DFT results

NiScLiSi (No. 216), (001) in-plane biaxial strain of -1.2% / mBJ / calculated minimum direct band gap 1.042 eV
Pb4SSe2Te (No. 12) / HISS / calculated minimum direct band gap 1.020 eV
chalcopyrite CuBS2 / LDA / calculated minimum direct band gap 1.637 eV [experiment: optical gap = 3.61 eV (at an unstated temperature, by diffuse reflectance, on a powder)]
h-boron nitride (No. 194), uniaxial strain ε = +2.4% along [1-100] / HSE / calculated minimum direct band gap 5.828 eV [experiment: BN (hexagonal (h-BN), P63/mmc): smallest direct gap = 6.4 eV (film, 300 K, photocurrent spectroscopy)]
PtK2S2 (No. 71), (010) in-plane biaxial strain of +1% / WC / calculated minimum direct band gap 1.734 eV
chalcopyrite zinc tin phosphide, (100) in-plane biaxial strain of +2.4% / HSE / calculated minimum direct band gap 1.369 eV [experiment: unstrained ZnSnP2 (I-42d): band gap = 1.45 eV (298 K)]
β-hafnium molybdate, (001) in-plane biaxial strain of +1% / B3PW91 / calculated minimum direct band gap 4.745 eV
SnHfS4 (R3m) / r2SCAN+rVV10 / calculated minimum direct band gap 1.040 eV
NbCuAuAgTe4 (No. 16) / r²SCAN / calculated minimum direct band gap 1.432 eV
ZrTl2F6 (No. 164), (0001) in-plane biaxial strain of +1% / r²SCAN / calculated minimum direct band gap 5.607 eV
AlGa2SbAs2 (No. 8) / PBE0 / calculated minimum direct band gap 1.947 eV
magnesium germanium nitride (MgGeN2) (No. 166), -3% biaxial (10-10) strain at constant perpendicular cell length / HSE / calculated minimum direct band gap 4.726 eV [experiment: MgGeN2 (Pna21): band gap = 4.28 eV (film, optical transmittance)]
Zn3Mg2O5 (No. 119), at 6 GPa / r²SCAN / calculated minimum direct band gap 1.986 eV [experiment: Zn0.6Mg0.4O (alloy, wurtzite, P63mc): optical gap = 4.35 eV (film, 298 K, approximate, excitonic absorption edge, barrier layers, optical transmittance)]
PbRaLi2Se4 (No. 121) / r²SCAN / calculated minimum direct band gap 1.076 eV
SnRbP (No. 156) / HSE / calculated minimum direct band gap 1.182 eV
PtSrSO6 (No. 149) / GGA-PBEsol / calculated minimum direct band gap 2.322 eV
Pb3BaO4 (No. 107), uniaxial strain ε = +1.5% along [100] / HSE / calculated minimum direct band gap 3.052 eV
ZnHg4S5 (No. 119), +1% [100] uniaxial strain, lateral dimensions fixed / r²SCAN (remark: doubtful: the gap is so narrow that the bands may be crossed or inverted) / calculated minimum direct band gap 0.138 eV
K2YO6I (Fm-3m), +3% biaxial strain in the (001) plane / DD-PBE0 / calculated minimum direct band gap 5.253 eV
NaIrS2 (R3m) / HSE / calculated minimum direct band gap 2.153 eV
CsLuS2 (P63/mmc) / LDA+U+SOC / calculated minimum direct band gap 2.465 eV
SnGe2Si5 (No. 25) / r²SCAN / calculated minimum direct band gap 0.569 eV
SnMgPb2S4 (No. 10) / TASK / calculated minimum direct band gap 0.548 eV
tin diselenide (SnSe2) (No. 227) / HISS+SOC / calculated minimum direct band gap 1.238 eV [experiment: SnSe2 (P-3m1): smallest direct gap = 1.62 eV (optical measurement)]
SnPb3MgS5 (No. 160) / r2SCAN+SOC (remark: doubtful: the gap is so narrow that the bands may be crossed or inverted) / calculated minimum direct band gap 0.325 eV
K2TeCl4 (No. 139) / LAK / calculated minimum direct band gap 2.416 eV
calcium zinc oxysulfide (CaZnOS) (No. 186), uniaxial strain ε = +0.75% along [11-20] / SCAN+rVV10 / calculated minimum direct band gap 3.329 eV [experiment: unstrained CaZnOS (P63mc): band gap = 3.7 eV (experimental value quoted from Sambrook et al. 2007)]
AuCs5O2S (No. 123) / evGW0@PBEsol / calculated minimum direct band gap 2.580 eV
RbCdYBr5Cl (P1), -1% uniaxial strain along [001] / AM05 / calculated minimum direct band gap 3.328 eV
AlGaN2 (No. 156) / HSE / calculated minimum direct band gap 4.224 eV
PbZnSr2Te4 (No. 10) / evGW@r2SCAN / calculated minimum direct band gap 1.683 eV
ZrSiC2 (No. 156), +2.4% biaxial (0001) strain at constant perpendicular cell length / QSGW / calculated minimum direct band gap 1.562 eV